Computed values

W$_{2}$TiMoSe$_{8}$ (Pmm2), under 0.5 GPa by rev-vdW-DF2 => cell volume per atom 21.0 Å³/atom
Ca3AsSb (Pmm2) by PBE => lowest optical-branch frequency at the BZ center (negative for an imaginary mode) 68.37 cm-1
Sn$_{3}$P$_{4}$ (P6$_{3}$/m) by PET-MAD-S 1.6 (machine-learned potential) => lowest optical-branch frequency at the BZ center (negative for an imaginary mode) -92.29 cm-1
WNbSi$_{2}$ (Immm) by PBEsol (remark: without LO-TO splitting) => top zone-centre optical mode 404 cm-1
LiAu$_{2}$Sb$_{2}$ (I4/mmm) by PBE => E$_{form}$ -0.09 eV/atom
CrMnP$_{2}$S$_{6}$ (C2), ε$_{biax}$ = +1% in the (001) plane by LDA => magnetic moment per atom 0.70 Bohr magnetons per atom
Ag$_{3}$Al$_{5}$ (P4/mmm), ε$_{biax}$ = +3% in the (001) plane by r²SCAN+D3(BJ) => DOS within ~0.2 eV of E$_{F}$ 0.331 states/eV per atom
RbCaCl3 (Pm-3m) by PBE => cell volume per atom 32.1 Å³/atom
Ga$_{2}$Al$_{3}$P$_{2}$As$_{3}$ (R3m) by MACE-MPA-0+D3(BJ) (machine-learned potential) => B$_{0}$ 87 GPa
3R-copper(I) aluminate by PBEsol => lowest optical-branch frequency at the BZ center (negative for an imaginary mode) 154.8 cm-1, one-third of the trace of the high-frequency dielectric tensor 5.653, n$_{∞}$ (orientational average) 2.378, birefringence (n$_{e}$ − n$_{o}$) -0.348 [experimental value: electronic permittivity 5.1 (single crystal, in the basal plane, fit to refractive-index dispersion from interference fringes)]
Pd$_{5}$Ge$_{2}$Si$_{3}$ (C2/m) by PET-OMAD-S (machine-learned potential) => cell volume per atom 15.4 Å³/atom
2H-copper(I) gallium oxide (P6$_{3}$/mmc) by GW (G0W0 from PBEsol) => calculated E$_{g}$ 1.88 eV [experimental value: CuGaO2 (phase not stated): optical gap 3.6 eV (direct absorption edge, at F and L points)]
WMo$_{3}$SSe$_{7}$, 2D slab by PBE => electron effective mass m* 0.50 m_e
stannite-type Cu$_{2}$HgSnSe$_{4}$ by PBEsol => cell volume per atom 24.2 Å³/atom [experimental value: volume 24.25 Å³/atom (diffraction)]
B2 cobalt monoaluminide, at the lattice parameters of CoFe by SCAN => DOS within ~0.2 eV of E$_{F}$ 0.384 states/eV per atom, avg. Fermi velocity v$_{F}$ 3.357 10⁵ m/s, largest single-site spin moment (m$_{max}$) 0.153 Bohr magnetons
La$_{2}$Co$_{3}$ (Cmce), uniaxially strained by +1% along [100] by PBE => longest Co bond length in the first coordination shell 2.452 angstrom, mean strain normal to the load axis -0.473 %